Crystal; Symmetry; System; Functional; K_0 [GPa]; lab value
W₂Nb; #139; -; PET-OMAD-S (machine-learned potential); 242; -
TiBaF₆; #166; with the lattice vectors of BaGeF₆; DFT (PBEsol); 68; -
AuPd2Sn; P-6m2; -; MACE-MPA-0 (machine-learned potential); 83; -
L10 GaTi; -; -; MACE-MPA-0 (machine-learned potential); 122; -
AlTi₃Ge; #221; -; r2SCAN meta-GGA; 97; -
ordered Zn₀.₇₅Cd₀.₂₅Se; #215; -; DFT (PBEsol); 62; -
Al4PSb3; R3m; -; DFT (PBEsol); 59; -
WGeC₂; #115; -; MACE-MPA-0 (machine-learned potential); 206; -
SrGaSnH; P3m1; -; DFT (PBEsol); 44; -
B2 YMg; Pm-3m; -; DFT (PBEsol); 43; bulk modulus 42 GPa (Voigt average from measured stiffnesses)
rocksalt ScS; -; -; DFT (PBEsol); 111; -
MoBeO₄; #216; -; r2SCAN meta-GGA; 86; -
Sn₃HfO₈; #71; -; DFT (PBEsol); 199; -
CuAu-type IrNb; -; -; DFT-LDA; 295; bulk modulus 301 GPa (CuAu type)
AlIrAgTi; #216; -; DFT (PBEsol); 186; -
ordered AlSb₀.₂₅As₀.₇₅; #215; -; DFT (PBEsol); 67; -
Co₂IrTa; #123; -; DFT (PBEsol); 298; -
MoGeSi; Fdd2; -; PET-OMat-S (machine-learned potential); 170; -
TiW₄; #166; -; PET-OMAD-S (machine-learned potential); 250; -
B₄PN₃; #215; -; DFT (PBE); 278; -
NbHfCSi; #123; -; PET-OMat-S (machine-learned potential); 159; -
AlSc₂N₃; #164; -; DFT (PBEsol); 225; -
WTiN; #156; -; DFT (PBEsol); 273; -
Al₂RhNi; #123; -; PET-OMAD-S (machine-learned potential); 173; -
B1 SrSe; -; -; DFT (PBEsol); 45; bulk modulus 45.2 GPa (powder)
rocksalt YSb; -; -; DFT (PBEsol); 65; bulk modulus 58 GPa (synchrotron powder X-ray diffraction under pressure)
CuAu-ordered Ga2PAs; P-4m2; -1% biaxial strain in the (001) plane; DFT (PBEsol); 81; -
PtCuIrRu; #99; -; r2SCAN meta-GGA; 268; -
Cd₃STe₂; #119; -; PET-OMAD-S (machine-learned potential); 45; -
MgK₂I₄; #139; -; PET-MAD-S 1.6 (machine-learned potential); 14; -
GaSc₂N₃; #139; -; DFT (PBEsol); 211; -
B2 AlCo; #221; -; DFT-LDA; 210; bulk modulus 162 GPa (CsCl type)